DFT results

Formula	Space group	Case	Method	Remark	Result	measured
Ba2ZrPbO6	P4/mmm, No. 123	+1.5% [001] uniaxial strain	PET-OMAD-S+D3(BJ) (machine-learned potential)	-	energy relative to the unstrained structure 2.375 meV atom⁻¹; uniaxial stress (+ tensile, − compressive) 3.362 GPa	-
ZrGe2SiO8	Cmmm, No. 65	+1.6% (001) biaxial strain	PET-MAD-S 1.6+D3(BJ) (machine-learned potential)	-	energy relative to the unstrained structure 5.934 meV atom⁻¹; mean in-plane stress (negative in compression) 5.884 GPa	-
1T-WS2	P-3m1	at 0.5 GPa	LDA	-	density of states N(E) averaged over approximately EF ± 0.2 eV 0.375 states/eV per atom; avg. Fermi velocity vF 4.478 10⁵ m/s	-
Ti3Co3Ge2Si	P-62m, No. 189	-	MACE-MPA-0 (machine-learned potential)	-	shear modulus (VRH average) 71.10 GPa; polycrystalline Young's modulus (Hill) 188.7 GPa; elastic constant C11 256.7 GPa; elastic constant C12 119.3 GPa; elastic constant C13 162.7 GPa; elastic constant C33 237.0 GPa	-
Zr3TiO8	C222, No. 21	-2.25% (100) biaxial strain	PBEsol	-	lattice constant a 5.724 angstrom; b-axis lattice constant 10.19 angstrom; unit-cell edge length c 5.452 angstrom; mass per unit volume 4.694 g/cm^3; avg. NN distance rNN 2.002 angstrom; minimum first-shell coordination distance d_min of Ti 1.955 angstrom	-
In3Ga2N5	C2/m, No. 12	-	PBEsol	-	mass per unit volume 8.084 g/cm^3; avg. NN distance rNN 2.143 angstrom; lattice constant a 9.954 angstrom; b-axis lattice constant 4.530 angstrom; unit-cell edge length c 7.056 angstrom; conventional unit cell angle β 134.3 degrees	-
Cd2SeTe	C2/m, No. 12	-	LDA	-	density of states N(E) averaged over approximately EF ± 0.2 eV 0.250 states/eV per atom	-
AlNbO4	I41/a, No. 88	-	PBE	-	lowest optical-branch frequency at the BZ center (negative for an imaginary mode) 172.0 cm^-1	-
NaSbTe2	R-3m	+2.4% uniaxial strain along [0001]	GLLB-SC	doubtful	reciprocal of the direction-averaged inverse hole effective mass 0.675 m₀	-
Sn7ZnO8	Pmm2, No. 25	-0.5% (001) biaxial strain	PBE+D3(BJ)	-	reciprocal of the direction-averaged inverse hole effective mass 1.923 m₀; energy relative to the unstrained structure 0.528 meV atom⁻¹; mean in-plane stress (negative in compression) -0.801 GPa	-
MgZnO2	P3m1, No. 156	-	PBE0@PBE	-	theoretical smallest valence-to-conduction band gap at the same k-point 4.329 eV	MgZnO2 (alloy, P63mc): band gap 4.5 eV (film)
AgIn	P-6m2, No. 187	-2% (11-20) biaxial strain	PBEsol	-	density of states N(E) averaged over approximately EF ± 0.2 eV 0.295 states/eV per atom; avg. Fermi velocity vF 11.02 10⁵ m/s; mean in-plane stress (negative in compression) -1.879 GPa	-